First-principles data

Compound & Space group & System & Theory & Remark & Result & measured \\
\hline
HfZrO$_{4}$ (HZO) & Pc, monoclinic & lanthanum replacing zirconium, 1 out of 4 & MACE-MPA-0 (machine-learned potential) & - & substitution energy 2.07 eV & - \\
NbTi$_{3}$Hf$_{2}$N$_{6}$ & C2/m, monoclinic & - & DFT-LDA & - & density of states within about 0.4 eV of the Fermi level 0.416 states/eV per atom & - \\
Pd$_{3}$PtSi$_{4}$ & Cmc2$_{1}$, orthorhombic & - & PET-OMat-S (machine-learned potential) & - & bulk modulus 151 GPa & - \\
trigonal dititanium carbide(11$\bar{2}$0) surface & R$\bar{3}$m, rhombohedral & slab thickness = 4.6 Å & DFT (PBE) & - & mean distance to the nearest neighbour 2.039 Å; distance between the film's outermost nuclei 3.016 Å; shortest distance between two atoms 2.017 Å & - \\
Ga$_{2}$In$_{2}$AlP$_{3}$As$_{2}$ & Cm, monoclinic & - & GFN1-xTB (tight binding) & - & volume 23.4 Å³/atom & - \\
Ga$_{5}$As$_{4}$Sb(11$\bar{2}$0) surface & R3m, rhombohedral & slab thickness = 8.3 Å & AM05 & doubtful: it includes the strain energy of another functional's geometry & surface energy 0.56 J/m2 & - \\
2H-silicon carbide & P6$_{3}$mc, hexagonal & phosphorus replacing carbon, 1 out of 18 & PET-OMat-S (machine-learned potential) & - & substitution energy 1.58 eV & - \\
MgZnSe2 & P63mc & (10-10) surface, 7.2 Å film & DFT (PBE) & - & ionization potential 5.93 eV & - \\
α-NaFeO2-type sodium indate & R$\bar{3}$m, rhombohedral & at a (0001) biaxial strain of +2.4%, indices referred to the ordered structure's axes & DFT (PBE) & - & lattice constant a 3.365 Å; lattice constant c 16.39 Å & unstrained NaInO2 (rhombohedral delafossite, R-3m): a = 3.235 Å (hexagonal setting) \\
La$_{5}$LiSi$_{4}$ & Amm2, orthorhombic & - & DFT (PBEsol) & - & mean distance from Li to its 4 nearest neighbours 2.836 Å & - \\
Sn$_{4}$Sr$_{2}$PbBaO$_{12}$ & P4/mmm, tetragonal & - & DFT (PBEsol) & - & electron effective mass 0.20 m_e & - \\
In$_{2}$AsSb(11$\bar{2}$0) surface & P3m1, trigonal & slab thickness = 6.8 Å & hybrid DFT (HSE06) & - & calculated smallest direct gap 1.597 eV & InAs0.50Sb0.50 (alloy, zinc blende, F-43m): band gap = 0.11 eV (film, 5 K, magneto-infrared transmission) \\